K6O2Se (P-31m, no. 162) / MACE-MPA-0 (machine-learned potential) / shear modulus (VRH average): 4.66 GPa / aggregate Young's modulus Y (VRH): 12.54 GPa / elastic modulus C11: 22.49 GPa / elastic modulus C12: 12.48 GPa / elastic modulus C13: 7.86 GPa / elastic modulus C33: 22.18 GPa
ordered HgS0.4Te0.6 (I-4m2, no. 119), As replacing S (As_{S}), 1 in every 10 substituted / DFT (PBEsol) (remark: doubtful: it relaxed to a cell whose proportions differ from the given one's by over 8%) / energy of substitution: 0.9 eV
Ba2NaO6Ru, film with its surfaces parallel to the (110) planes, ≈12-Å-thick layer / HSE06 hybrid DFT (remark: doubtful) / conduction band minimum below the vacuum level: 5.1 eV
AlCd2CuSe4 (I-4, no. 82) / TM / ΔHf: -0.5 eV per atom
Bi2SSc2Sr2 (I4/mmm, no. 139) / HSE06 hybrid DFT (remark: doubtful: it includes the strain energy of another functional's geometry) / ΔHf: -1.2 eV per atom
La2Rh2In3 (C2/m), (100) surface, 14.1 Å film / HSE06 hybrid DFT (remark: doubtful: it includes the strain energy of another functional's geometry) / surface energy per unit area: 1.0 J m⁻²
GePdTi (P-62m, no. 189), Pb replacing Ge (Pb_{Ge}) (next to 6 Pd and 3 Ti), x_Pb = 11.1% / HSE06 hybrid DFT (remark: doubtful: the average over energy may be far from the value at the Fermi level itself, and can even change the other way) / density of states N(E) averaged over approximately EF ± 0.4 eV: 0.367 states/eV per atom
Al2LaPdPt (100) surface (P4/nmm, no. 129), t_film = 4.4 Å / HSE12s (remark: doubtful: it includes the strain energy of another functional's geometry) / surface energy per unit area: 1.3 J m⁻²
CoGaRuV (110) surface (P4mm, no. 99), t_film = 8.4 Å / rev-vdW-DF2 / net magnetization: 0.0 μB per atom
AsMgPSn (I2_12_12_1, no. 24), In replacing Sn (In_{Sn}), 1 in every 8 substituted / r2SCAN meta-GGA / energy of substitution: 0.5 eV
Cd4SSe3Te2Zn2 (Cm, no. 8) / r2SCAN meta-GGA (remark: doubtful: it includes the strain energy of another functional's geometry) / ΔHf: -0.6 eV per atom
SbScSeTe2, Bi replacing Se (Bi_{Se}) in a sheet, 1 in every 4 substituted / N12 / energy of substitution: 2.4 eV
Sc5IrNi4 (P4/mmm) / vdW-DF-cx / density of states N(E) averaged over approximately EF ± 0.2 eV: 0.613 states/eV per atom
lead diselenide (PbSe2) (I4/mcm, no. 140), Sn replacing Se (Sn_{Se}), x_Sn = 6.25% / HSE06 hybrid DFT / calculated gap between the highest occupied and lowest unoccupied levels: 0.000 eV
In6Al3GaP10 (C2) / DFT (PBEsol) (remark: doubtful: it relaxed to a cell whose proportions differ from the given one's by over 8%) / ΔHf: -0.3 eV per atom
Ni4Al (Imma), (001) surface, 17.8 Å film / r2SCAN meta-GGA / average nearest-neighbor distance ⟨dNN⟩: 2.356 Å / extent of the slab's atomic coordinates along the surface normal: 16.53 Å / minimum distance between any two atoms: 2.275 Å
WMo6 (I4/mmm) / PET-MAD-S 1.6 (machine-learned potential) / elastic modulus C44: 101.3 GPa / Poisson's ratio from the Hill-averaged bulk and shear moduli: 0.267 / polycrystalline longitudinal elastic wave velocity vl: 5.324 km/s / transverse sound velocity vt of the polycrystalline aggregate: 3.004 km/s / Debye temperature from elastic wave velocities: 396.1 K
AgTi2 (I4/mmm, no. 139), Bi replacing Ag (Bi_{Ag}), 1 in every 9 substituted / optPBE-vdW / energy of substitution: 0.2 eV
Ga2MnO8W (Cmmm, no. 65) / r²SCAN+rVV10 / net magnetization: 0.2 μB per atom
IORb3 (Pm-3m, no. 221) / HSE06 hybrid DFT / calculated largest eigenvalue gap in the neighborhood of the Fermi level: 1.709 eV / calculated gap between the highest occupied and lowest unoccupied levels: 1.709 eV
NNi2Si2Sr (I4/mmm, no. 139), neutral Ni vacancy defect (Vac_{Ni}), simulation box of 30 atoms / HSE06 hybrid DFT / density of states N(E) averaged over approximately EF ± 0.4 eV: 0.236 states/eV per atom
FeIr2Pt, film with its surfaces parallel to the (100) planes, approximately 8 Å thick, with Mn on the outermost Fe sites / r2SCAN meta-GGA / work function φ: 5.1 eV
Li3O4Os (C2/m, no. 12) / SevenNet-l3i5 (machine-learned potential) (remark: not the ground state) / V/N: 9 Å³/atom
Cu2La3Sn2 (100) surface (Immm, no. 71), t_film = 4.4 Å / r2SCAN meta-GGA / net magnetization: 0.1 μB per atom
dimagnesium silicide (Mg2Si) (P4/nmm, no. 129) / DFT (PBEsol) / V/N: 20 Å³/atom; vs expt.: Mg2Si (Fm-3m): volume 21.34 Å³/atom (diffraction)
ordered InAs0.5Sb0.5 (100) surface (P4/nmm, no. 129), t_film = 8.5 Å / HISS (remark: doubtful: it includes the strain energy of another functional's geometry) / surface energy per unit area: 0.4 J m⁻²
Ti4Co3IrAs4 (P-43m) / HSE06 hybrid DFT / V/N: 15 Å³/atom
Li2PbO3, (010) film, about 14 Å thick, with Sn for the outermost Pb / HISS+SOC / calculated minimum direct band gap: 3.156 eV
BaSb2SnZn (Cc, no. 9), Se replacing Sb (Se_{Sb}) (8-fold site), 1 in every 12 substituted / r2SCAN meta-GGA / density of states N(E) averaged over approximately EF ± 0.4 eV: 0.172 states/eV per atom
BiGe3Sc8Te4 (R-3m, no. 166), neutral Te vacancy defect (Vac_{Te}) (site 2 of 2), simulation box of 32 atoms / HSE06 hybrid DFT / density of states N(E) averaged over approximately EF ± 0.4 eV: 0.286 states/eV per atom
niobium(IV) carbide (NbC) (Amm2, no. 38) / SOGGA / density of states N(E) averaged over approximately EF ± 0.4 eV: 0.747 states/eV per atom
ordered PtS0.5Se1.5, Sb replacing Se (Sb_{Se}) (site 5 of 6) in a sheet, x_Sb = 8.33% / DFT (PBEsol) (remark: doubtful) / work function φ: 5.7 eV